Simulation summary

| Crystal | Space group | System | lab value | Functional | Calculated smallest direct gap [eV] |
|---|---|---|---|---|---|
| Cd3SeTe2 | C222 | -4.5% biaxial strain in the (100) plane, other dimensions held | - | GGA-PBE | 0.213 |
| ordered CsBr0.5I0.5 | P4/mmm | -1.5% biaxial strain in the (001) plane | - | GGA-PBE | 3.762 |
| MoSTe | R3m | - | - | PBE+D3(BJ) | 1.513 |
| ordered Ta1.5Nb0.5O5 | Cm | - | - | r²SCAN | 2.352 |
| ordered AlP0.5As0.5 | P3m1 | +2% biaxial strain in the (0001) plane, other dimensions held | - | HSE06@PBE | 2.829 |
| MgO6Sn2Zn | R3 | +1.2% biaxial strain in the (0001) plane | - | HSE06@PBE | 3.750 |
| LuNbO4 | P-4m2 | at 20 GPa | - | GGA-PBE | 1.970 |
| AlLaO3 | P63/mmc | - | AlLaO3 (R-3c): band gap = 5.6 eV (single crystal, optical measurement) | HSE | 5.071 |
| CsCu3S2 | P-3m1 | -1.5% uniaxial strain along [1-100] | - | HSE | 2.663 |
| CuAu-type In0.5Ga0.5P | - | - | In0.5Ga0.5P (alloy, F-43m): band gap = 1.9 eV (295 K) | GW (G₀W₀@PBEsol) | 1.378 |
| KBiF6 | P42/mcm | at 2 GPa | - | GGA-PBEsol | 3.006 |
| Ba2O6TiZr | P4/mmm | - | - | DFT-LDA | 2.221 |